Computed values

crystal; space group; case; theory; result; measured
magnesium indium titanium nitride (MgIn₂TiN₄); P6̄m2; (112̄0) face, 8.8 Å film; HSE; conduction band minimum below the vacuum level 3.63 eV; -
AgBiSCl₂; Cmcm; (100) face, 4.0 Å film; PBE0@PBE; ionization energy 7.53 eV; -
palladium selenide (PdSe₂); Pa3̄; (010) face, 9.4 Å film; GGA-PBEsol; D(E) averaged from about 0.2 eV below to about 0.2 eV above EF 0.411 states/eV per atom; -
hafnium titanium oxide (HfTiO₄); P2/c; (001) face, 10.2 Å film; PBEsol0; conduction band minimum below the vacuum level 3.12 eV; -
copper tungsten sulfide (Cu₂WS₄); -; 2D sheet; GGA-PBEsol; ionization energy 5.69 eV; -
Na2LiTe3; Cmcm; (100) surface, 21.1 Å film; GGA-PBEsol; computed Eg 0.00 eV; -
sodium palladium carbide (Na₂PdC₂); P3̄m1; under -2% of biaxial strain in the (0001) plane (on the ordered crystal's own axes); PBE0; "computed width of the largest electronic gap close to EF 2.093 eV; computed energy of the lowest unoccupied state relative to the highest occupied state 2.093 eV"; unstrained Na2PdC2 (P-3m1): smallest direct gap = 2.09 eV (powder, diffuse reflectance)
tungsten molybdenum sulfide (WMoS₄); Cm; 2D sheet, 2 layers; DFT-LDA; mh* (harmonic average over directions) 0.841 m₀; -